Calculated properties

In₃PAs₂ (P4/mmm, #123) was studied in GGA-PBEsol (remark: doubtful: the cell's symmetry or starting geometry may have kept it from a lower structure; without LO-TO splitting), where its highest Γ-point phonon frequency equals 136 cm⁻¹.
Within PBEsol+SOC, BiVF₆ (R-3, #148) is found to have an electronic DOS in a window of about ±0.2 eV centered on the Fermi energy of 0.911 states/eV per atom, a maximum local spin moment of 1.824 μB and a largest single-atom μ_orb (magnitude) of 0.114 μB.
Within B3PW91, CaZnCdSO₆ (R3, #146) is found to have a reflectance at 589 nm of 9.625 %, a refractive index at 589 nm of 1.899, an optical constant k at λ = 589 nm of 0.000, a refractive index at 193 nm of 2.298 and an optical constant k at λ = 193 nm of 0.304.
Ti₃GeO (Pm-3m, #221) was studied in SevenNet-0 (machine-learned potential), where its ΔEf equals -1.44 eV per atom.
Within HSE, ordered Si₀.₅Ge₀.₅ (P-6m2, #187) (biaxially strained by -1.5% in the (10-10) plane) is found to have a calculated band gap of 0.93 eV. Experiment gives Si0.5Ge0.5 (alloy, amorphous) an optical gap of 1.45 eV (film, hydrogenated a-Si,Ge:H, about 50 at.% Ge, glow discharge, Tauc plot).
La₂GeI₂ (R-3m, #166) (under 6 GPa) was studied in rev-vdW-DF2, where its unit-cell edge length a equals 4.261 Å, its lattice parameter c equals 30.53 Å, its ρ_calc equals 6.271 g cm⁻³, its average nearest-neighbor distance equals 3.063 Å, its shortest center-to-vertex distance in the I coordination polyhedron equals 3.192 Å and its maximum first-shell I–neighbour separation r_max equals 3.192 Å. Measurements on La2GeI2 (3-layer polytype, R-3m) at ambient pressure find a = 4.465, c = 32.591 Å (diffraction).
HfAu₈ (I4/mmm, #139) was studied in MACE-MPA-0 (machine-learned potential), where its min. optical phonon freq. at Γ (imag. as negative) equals 45.90 cm⁻¹.
Within HSE12, ZrCu₄Mg (F-43m, #216) is found to have an electronic DOS in a window of about ±0.2 eV centered on the Fermi energy of 0.304 states/eV per atom, a modulus of rigidity (Hill average) of 53.55 GPa, a VRH Young's modulus of 138.4 GPa, an elastic stiffness constant C11 of 167.8 GPa, an elastic stiffness constant C12 of 82.56 GPa and an elastic stiffness constant C44 of 62.37 GPa.